Calculated properties

Task: estimate the PET-OMat-S (machine-learned potential) result for ordered Cs$_{2}$Sb$_{1.5}$As$_{1.5}$ in Cm.
Answer: volume 46.8 Å³ per atom

Experiment gives Cs2F6Ti (P-3m1) a volume of 18.59 Å³/atom (295 K, diffraction).
Q: What does DFT (LDA) give for Cs$_{2}$F$_{6}$Ti in P-3m1?
A: The volume is 16.7 Å³ per atom.

When InN (P63mc) is measured, the volume is 15.39 Å³/atom (diffraction).
Q: What does PBEsol+D3 give for hexagonal InN?
A: The volume is 15.6 Å³ per atom.

Q: What does r2SCAN+D3(BJ) give for Hf$_{3}$S$_{5}$Se in R3?
A: The volume is 22.7 Å³ per atom.

Q: What does PET-OMAD-S+D3(BJ) (machine-learned potential) give for Al$_{3}$PSb$_{2}$ in Imm2?
A: The volume is 25.1 Å³ per atom.

In experiments on ClLi (Fm-3m), the volume is 17.00 Å³/atom (diffraction).
Task: estimate the revPBE+D3(BJ) result for B1 ClLi.
Answer: volume 15.7 Å³ per atom

Q: What does MEAM (force field) give for TiAl2N3 in Pmmn?
A: The volume is 9.1 Å³ per atom.

Q: What does CHGNet 0.3.0+D3(BJ) (machine-learned potential) give for Br$_{4}$CaCd in C2/m?
A: The volume is 31.3 Å³ per atom.

Experiment gives MnPtSb (F-43m) a volume of 19.81 Å³/atom (diffraction).
Q: What does DFT (LDA) give for C1b MnPtSb?
A: The volume is 19.0 Å³ per atom.

Measurements on NZr (Fm-3m) find a volume of 11.99 Å³/atom (diffraction).
Q: What does PET-OMAD-S (machine-learned potential) give for NZr in P6$_{3}$/mmc?
A: The volume is 12.3 Å³ per atom.

In the lab, AlAs (F-43m) shows a volume of 22.67 Å³/atom (diffraction).
Task: estimate the MS2 result for zinc blende AlAs in F-43m.
Answer: volume 23.0 Å³ per atom

Task: estimate the DFT-PBE result for Al3PAs2 in P3m1.
Answer: volume 22.7 Å³ per atom

Task: estimate the DFT-PBEsol result for AgAu$_{3}$Pt in P1.
Answer: volume 16.4 Å³ per atom

Q: What does MACE-MPA-0+D3(BJ) (machine-learned potential) give for GeSe$_{6}$Sn$_{2}$ in C2/m?
A: The volume is 24.4 Å³ per atom.

As measured, BaO3Sn (Pm-3m) has a volume of 13.87 Å³/atom (diffraction).
Task: estimate the DFT-PBEsol result for cubic BaO$_{3}$Sn in Pm-3m.
Answer: volume 14.0 Å³ per atom

Task: estimate the PET-OMAD-S (machine-learned potential) result for NbReSi$_{4}$ in P-1.
Answer: volume 13.6 Å³ per atom

Q: What does DFT-PBE give for Lu2Co3Ru3B4 in Cmmm?
A: The volume is 12.0 Å³ per atom.

Task: estimate the DFT (r2SCAN) result for ordered Sn$_{0.25}$Si$_{0.75}$ in Fmm2.
Answer: volume 24.8 Å³ per atom

Q: What does PBE+D3 give for ordered Ge$_{0.5}$Si$_{0.5}$O$_{2}$ in Pc?
A: The volume is 14.5 Å³ per atom.

In the lab, In2Te3 (F-43m) shows a volume of 35.18 Å³/atom (diffraction).
Q: What does SevenNet-0+D3(BJ) (machine-learned potential) give for In$_{2}$Te$_{3}$ in Cm?
A: The volume is 34.9 Å³ per atom.

Q: What does DFT-PBEsol give for Pb4S3Se in Pmmm?
A: The volume is 26.4 Å³ per atom.

Q: What does DFT-PBEsol give for S$_{2}$SeY$_{3}$ in Immm?
A: The volume is 21.2 Å³ per atom.

Q: What does DFT-PBE give for Al$_{2}$Ni in P-3m1?
A: The volume is 13.8 Å³ per atom.

Task: estimate the DFT-PBEsol result for TaNb3O8 in Cmmm.
Answer: volume 11.6 Å³ per atom